How well do first-principles methods describe LiC6H4O3N·H2O (P21/c)?

Volume: calculated: r2SCAN+D4 9.38 Å³/atom; r2SCAN+rVV10 9.26 Å³/atom | lab: 9.57 Å³/atom (130 K, diffraction)